formula	symmetry	case	functional	result	experimental value
CoCl$_{2}$	P4$_{2}$/mnm, tetragonal	-	PBE	atomic volume 20.0 Å³ per atom	CoCl2 (R-3m): volume = 21.09 Å³/atom (diffraction)
B2 LuIr	-	-	PBE	density ρ 16.08 g cm⁻³; formation energy ΔE$_{cp}$ relative to the most competing phases -75 meV per atom; atomisation energy per atom 6.65 eV atom⁻¹; N(E$_{F}$) 0.36 per eV per atom	-
IrTeBr	P3m1, trigonal	-	r²SCAN	atomic volume 27.4 Å³ per atom	-
AgO	P4$_{2}$/mmc, tetragonal	spin-restricted	PBE	atomic volume 15.1 Å³ per atom	AgO (C2/c): volume = 13.33 Å³/atom (diffraction)
CsLiTl$_{2}$Cl$_{6}$	P3m1, trigonal	-	rev-vdW-DF2	net spin moment 0.00 μB per atom	-
Na$_{2}$Mn$_{9}$O$_{18}$	Pbam, orthorhombic	-	r²SCAN+U	atomic volume 10.9 Å³ per atom	-
CoVF$_{8}$	P2$_{1}$, monoclinic	-	r²SCAN+U	maximum on-site magnetic moment 3.10 μ_B; μ$_{0M}$ 0.00 T; energetic preference for ferromagnetism over the lowest-lying alternative ordering -101 meV per magnetic atom	-
Ag3AsSe3	R3c	-	r²SCAN+D4	heat of formation -0.13 eV atom⁻¹	formation enthalpy = -101.8 kJ/mol, or -0.1507 eV/atom (powder, 298 K, EMF with solid electrolyte)
CsMnF4	R-3	-	r²SCAN+U+rVV10	maximum on-site magnetic moment 3.22 μ_B; μ$_{0M}$ 0.44 T; energetic preference for ferromagnetism over the lowest-lying alternative ordering 8 meV per magnetic atom	CsMnF4 (phase not stated): ordered moment = 4.04 μB (powder, for Mn, neutron diffraction)
Nb2InC MAX phase	P63/mmc	wavelength: 633, thickness: 10	r²SCAN, from the optical spectrum	Drude plasma frequency 4.24 eV	-
Co$_{5}$Fe$_{4}$Ge$_{3}$O$_{16}$	C2, monoclinic	-	r²SCAN	atomic volume 10.4 Å³ per atom	-
NaCaAl4	F-43m	-	r²SCAN	density ρ 2.27 g cm⁻³; atomisation energy per atom 3.08 eV atom⁻¹; N(E$_{F}$) 0.60 per eV per atom	-
RaCu$_{2}$S$_{2}$	I4/mmm, tetragonal	-	HSEsol	calculated band gap E$_{g}$ 1.54 eV	-
Cs$_{4}$NiO$_{5}$	C2/m, monoclinic	-	r²SCAN+U	density ρ 4.40 g cm⁻³; formation energy ΔE$_{cp}$ relative to the most competing phases 50 meV per atom	-
Ca$_{2}$MnNbO$_{6}$	P2$_{1}$/c, monoclinic	-	PBE	density ρ 4.56 g cm⁻³; formation energy ΔE$_{cp}$ relative to the most competing phases 18 meV per atom; atomisation energy per atom 5.98 eV atom⁻¹; N(E$_{F}$) 0.18 per eV per atom	-
CsTl$_{4}$F$_{5}$	C2/m, monoclinic	-	r²SCAN	calculated band gap E$_{g}$ 3.49 eV	-
Fr2NaLaCl6	R3	-	r²SCAN0	net spin moment 0.00 μB per atom	-
Ta$_{2}$NiSe	P4/nmm, tetragonal	-	r²SCAN+rVV10	net spin moment 0.16 μB per atom	-
CsRuWO$_{6}$	Imma, orthorhombic	-	r²SCAN	density ρ 6.37 g cm⁻³; atomisation energy per atom 5.44 eV atom⁻¹	-
Fe2ClF5	Imm2	-	r²SCAN+U	heat of formation -2.32 eV atom⁻¹	-
Li2OsF5	I422	-	r²SCAN	density ρ 4.31 g cm⁻³; formation energy ΔE$_{cp}$ relative to the most competing phases 162 meV per atom; atomisation energy per atom 4.33 eV atom⁻¹	-
AlSbO$_{4}$	P2$_{1}$/c, monoclinic	-	PBE	density ρ 5.52 g cm⁻³; atomisation energy per atom 5.13 eV atom⁻¹	-
GaOCl	Pnnm, orthorhombic	-	HSE06	calculated band gap E$_{g}$ 3.35 eV	-
Sr$_{3}$La$_{2}$Sn$_{3}$	P6$_{3}$/mcm, hexagonal	-	r²SCAN	atomic volume 37.3 Å³ per atom	-
ZrCCl$_{8}$	P$\bar{1}$, triclinic	-	r²SCAN+rVV10	net spin moment 0.00 μB per atom	-
CaBe(OH)$_{4}$	I222, orthorhombic	-	HSE06	net spin moment 0.00 μB per atom	-
NaLi4F5	I4/m	-	r²SCAN	heat of formation -3.09 eV atom⁻¹	-
Sr$_{3}$Mn$_{2}$P$_{4}$	C2/m, monoclinic	-	r²SCAN	maximum on-site magnetic moment 3.67 μ_B; μ$_{0M}$ 0.00 T; energetic preference for ferromagnetism over the lowest-lying alternative ordering -385.1 meV per magnetic atom	-
Rb$_{3}$BiBr$_{6}$	R$\bar{3}$c, rhombohedral	-	PBE	atomic volume 43.5 Å³ per atom	-
Sr$_{2}$Mg$_{2}$Bi$_{2}$O	I4/mmm, tetragonal	spin-restricted	r²SCAN+rVV10	shear modulus of elasticity 33 GPa; Young's modulus (Y) 81 GPa	-
Ni$_{7}$Ga$_{2}$O$_{10}$	P$\bar{3}$m1, trigonal	-	r²SCAN+U	density ρ 6.27 g cm⁻³; formation energy ΔE$_{cp}$ relative to the most competing phases 56 meV per atom	-
CsCl-type LaHg	Pm-3m	no spin	r²SCAN	shear modulus of elasticity 13 GPa; Young's modulus (Y) 37 GPa	-